Q: What does GGA-PBEsol give for SnTe (space group Pm-3m) (at a pressure of 8 GPa)?
A: The volume is 25 Å³/atom.
In the lab, SnTe (Fm-3m) at ambient pressure shows a volume of 31.11 Å³/atom (diffraction).